| compound | space group | system | theory | remark | result | experiment |
|---|---|---|---|---|---|---|
| monoclinic ordered Ga₀.₂₅Al₀.₇₅N | Cm | - | DFT-LDA | - | directional harmonic mean hole mass ⟨1/mh*⟩⁻¹ 0.680 m0 | - |
| Ge4S5Se3 | P3m1 | +3.6% shear strain between [1-100] and [0001] | DFT-LDA | - | density of states N(E) averaged over approximately EF ± 0.4 eV 0.205 states/eV per atom | - |
| trigonal Al₃As₂P | P3m1 | - | PET-MAD-S 1.6 (machine-learned potential) | - | Hill shear modulus 41.79 GPa; Young's modulus (Voigt–Reuss–Hill average) 104.9 GPa; elastic stiffness constant C11 135.4 GPa; elastic stiffness constant C12 43.56 GPa; elastic stiffness constant C13 34.68 GPa; elastic stiffness constant C33 145.0 GPa | - |
| tetragonal As₂CoMnSr | I-4m2 | -0.8% equibiaxial strain in (001) | DFT (PBEsol) | doubtful | density of states N(E) averaged over approximately EF ± 0.2 eV 0.774 states/eV per atom; spin polarisation near the Fermi level -36.21 %; largest single-site spin moment (m_max) 1.920 μB; strain energy 0.570 meV atom⁻¹; average in-plane stress (tensile positive) -0.545 GPa | - |
| monoclinic Ag₂HgO₄Si | Pc | +1.6% strain applied along the [010] axis | SevenNet-l3i5 (machine-learned potential) | - | average volume per atom 15.1 A^3/atom | - |
| zinc blende AsGa | F-43m | - | GFN1-xTB (tight binding) | - | Hill shear modulus 29.76 GPa; Young's modulus (Voigt–Reuss–Hill average) 75.79 GPa; elastic stiffness constant C11 83.78 GPa; elastic stiffness constant C12 41.77 GPa; elastic stiffness constant C44 37.58 GPa | shear modulus 46.6 GPa, Young's modulus 118 GPa, C11 117.6 GPa (single crystal), C12 53.72 GPa (zincblende, single crystal, 298 K, adiabatic), C44 59.5 GPa (cubic) |
| antifluorite K₂Te | - | +1% equibiaxial strain in (110) | PBE0@PBE | - | calculated bandgap 3.49 eV | - |
| In3P2Sb | P3m1 | -1% biaxial strain in the (0001) plane | DFT (PBEsol) | - | ε⊥ (normal to the (0001) plane) 0.617 % | - |
| tetragonal Cd₂MnO₆Ti | P4/mmm | - | DFT (PBE) | - | lattice parameter along the a axis 3.842 angstrom; c-axis lattice parameter 7.613 angstrom; density 6.261 g cm⁻³; average distance from each atom to its closest neighbor 2.047 angstrom | - |
| trigonal ReSSe | P3m1 | - | PBE+D3(BJ) | - | average volume per atom 17.9 A^3/atom | - |
| trigonal Co₆Cu₅Ru₃ | P3m1 | - | DFT (PBEsol) | - | lattice parameter along the a axis 2.555 angstrom; c-axis lattice parameter 28.48 angstrom; density 10.05 g cm⁻³; average distance from each atom to its closest neighbor 2.478 angstrom | - |
| orthorhombic PdPtSi₂ | Pmn2₁ | - | AM05 | - | average volume per atom 14.6 A^3/atom | - |
| CuGaSSe | Ama2 | - | PBE+D3(BJ) | doubtful: it includes the strain energy of another functional's geometry | energy relative to the I212121 ordering 40.04 meV atom⁻¹ | - |
| trigonal S₃SeSnW | P3m1 | - | rev-vdW-DF2 | - | lattice parameter along the a axis 3.516 angstrom; c-axis lattice parameter 11.93 angstrom; density 6.210 g cm⁻³; average distance from each atom to its closest neighbor 2.529 angstrom | - |
| trigonal C₂SiTa | P3m1 | - | PET-OMAD-S (machine-learned potential) | - | Hill shear modulus 86.90 GPa; Young's modulus (Voigt–Reuss–Hill average) 228.4 GPa; elastic stiffness constant C11 356.4 GPa; elastic stiffness constant C12 112.8 GPa; elastic stiffness constant C13 132.8 GPa; elastic stiffness constant C33 379.6 GPa | - |
| rhombohedral Hg₇Se₃Te₅Zn | R3m | +2.25% equibiaxial strain in (0001) | PET-OMAD-S (machine-learned potential) | - | strain energy 7.262 meV atom⁻¹; average in-plane stress (tensile positive) 1.616 GPa | - |
| tetragonal Ge₂Ni₂Sr | I4/mmm | - | DFT (PBEsol) | - | density of states N(E) averaged over approximately EF ± 0.2 eV 0.645 states/eV per atom | - |
| GeSiO4 | Cmmm | +2% uniaxial strain along [001] | PET-OMat-S (machine-learned potential) | - | average volume per atom 8.9 A^3/atom | - |
| tetragonal O₂Ti | P4₂/nmc | under an applied pressure of 2 GPa | MACE-MPA-0+D3(BJ) (machine-learned potential) | - | average volume per atom 9.8 A^3/atom | O2Ti (P42/mnm) at ambient pressure: volume 10.41 Å³/atom (diffraction) |
| Li2TaNbO6 | R3 | +2.4% biaxial strain in the (0001) plane, other dimensions held | DFT (PBE) | - | strain energy 8.941 meV atom⁻¹; average in-plane stress (tensile positive) 5.237 GPa | - |
| hexagonal ordered Ta₀.₅Nb₀.₅C | P-6m2 | - | PET-OMat-S (machine-learned potential) | - | Hill shear modulus 188.3 GPa; Young's modulus (Voigt–Reuss–Hill average) 463.8 GPa; elastic stiffness constant C11 523.0 GPa; elastic stiffness constant C12 135.9 GPa; elastic stiffness constant C13 171.5 GPa; elastic stiffness constant C33 601.1 GPa | - |
| Heusler AlRu₂Ta | - | - | MACE-MPA-0 (machine-learned potential) | - | Hill shear modulus 145.2 GPa; Young's modulus (Voigt–Reuss–Hill average) 374.2 GPa; elastic stiffness constant C11 483.6 GPa; elastic stiffness constant C12 200.7 GPa; elastic stiffness constant C44 147.7 GPa; Poisson's ratio (Hill) 0.289 | - |
| In2Ga2P2SbAs | Cm | - | rev-vdW-DF2 | - | calculated bandgap 0.00 eV | - |
| BaPd2P2 | P4/mmm | at 2 GPa | DFT-LDA | - | density of states N(E) averaged over approximately EF ± 0.2 eV 0.344 states/eV per atom | - |
| Na3As-type Na₃Sb | - | - | r2SCAN meta-GGA | - | density 2.727 g cm⁻³; average distance from each atom to its closest neighbor 3.112 angstrom; lattice parameter along the a axis 5.319 angstrom; c-axis lattice parameter 9.480 angstrom; mean radius of the first coordination shell around the sodium site 3.380 angstrom | density 2.67 g/cm³ (hexagonal, calculated from crystal structure), a = 5.36, c = 9.5 Å (α, hexagonal) |
| HfTiO4 | P-4m2 | at 9 GPa | r2SCAN meta-GGA | - | calculated bandgap 2.86 eV | HfTiO4 (orthorhombic, Pbcn): optical gap 3.42 eV (film, as deposited, indirect allowed transition, XPS Hf:Ti 0.48:0.52, optical absorption) |
| monoclinic MgO₂Sn | Cm | - | r2SCAN meta-GGA | - | calculated bandgap 1.69 eV | - |
| monoclinic CdPb₆Se₈Zn | P2/m | +3% equibiaxial strain in (001) | DFT (PBE) | - | strain energy 5.696 meV atom⁻¹; average in-plane stress (tensile positive) 1.052 GPa | - |
| monoclinic Cd₃O₈Sc₂Sn | Cm | +3% strain along [001], no Poisson relaxation | revTPSS | - | directional harmonic mean hole mass ⟨1/mh*⟩⁻¹ 3.894 m0 | - |
| LuMn2Si2 | I4/mmm | - | r2SCAN meta-GGA | - | density 7.431 g cm⁻³; average distance from each atom to its closest neighbor 2.489 angstrom; lattice parameter along the a axis 3.828 angstrom; c-axis lattice parameter 10.40 angstrom; mean Mn-site bond distance (CN = 4) 2.371 angstrom | - |
| monoclinic As₄LaMg₄Na | P2/m | - | PET-OMat-S+D3(BJ) (machine-learned potential) | without LO-TO splitting | highest-frequency Γ mode without LO–TO splitting 307 cm⁻¹ | - |
| CuAu-ordered InGaP2 | P-4m2 | - | MACE-MPA-0 (machine-learned potential) | - | Hill shear modulus 36.22 GPa; Young's modulus (Voigt–Reuss–Hill average) 93.49 GPa; elastic stiffness constant C11 126.9 GPa; elastic stiffness constant C12 38.46 GPa; elastic stiffness constant C13 57.80 GPa; elastic stiffness constant C33 108.5 GPa | - |